Computed values

wolframite-type MoNiO4 (#13), substitutional P on the Ni site (P_Ni), 1 in 4 by GAM (remark: not the ground state; doubtful) => calculated gap between the highest occupied and lowest unoccupied levels 0.000 eV
MoLa2O6 (#142) by WC => calculated widest gap in the density of states around E_F 2.792 eV, calculated gap between the highest occupied and lowest unoccupied levels 2.792 eV [experiment: optical gap 3.65 eV (at an unstated temperature, by reflection spectroscopy, on a powder)]
PdTa2S6 (#12), substitutional Zr on the Ta site (Zr_Ta), 1 in 6 by rVV10 => near-Fermi-level density of states (DOS, window half-width ≈ 0.4 eV) 0.256 states/eV per atom
Hf3N4 (#166), (10-11) surface, 14.6 Å film by r2SCAN+SOC => calculated smallest direct gap 1.960 eV [experiment: bulk Hf3N4 (cubic (c-Hf3N4), I-43d): band gap 1.8 eV]
Ta3Nb2VAs3P3 (C2), Ge substituting for As (next to 2 Nb and 4 Ta), 16.7% Ge by DFT-LDA => calculated gap between the highest occupied and lowest unoccupied levels 0.000 eV
Al3Pd3PtSi (#146), substitutional Ni on the Pt site (Ni_Pt), 1 in 4 by rMS-RPBEl => near-Fermi-level density of states (DOS, window half-width ≈ 0.4 eV) 0.246 states/eV per atom
Cd4AtCl7 (#1) by r2SCAN meta-GGA => volume 34 Å3/atom
Ca4SnGeTe6 (C2/m) by revTPSS => harmonic average of the effective mass of holes over crystal directions 0.327 m₀